Computed values

[DFT (r2SCAN)] L10 AuCu (P4/mmm, tetragonal): incompressibility = 158 GPa [lab value: AuCu (alloy, Fm-3m): bulk modulus 163 GPa ((C11+2C12)/3 from measured elastic constants)]